Calculations on PtZn8 (I4/mmm) with DFT-r2SCAN yield a volume of 14 A^3/atom. Calculations on BaSrAu3Pb4As (Pmm2) with DFT-PBEsol yield a volume of 28 A^3/atom. With MACE-MPA-0+D3(BJ) (machine-learned potential), we obtain for CS14 (R-3m) (at 1.5 GPa) (remark: doubtful: it relaxed to a cell whose proportions differ from the given one's by over 8%) a volume of 23 A^3/atom. In experiments on CS14 (R-3m) at ambient pressure, the volume is 25.30 Å³/atom (diffraction). Calculations on HfTi2Se6 (C2/m) (-2.4% biaxial strain in the (001) plane) with DFT-PBEsol yield a volume of 22 A^3/atom.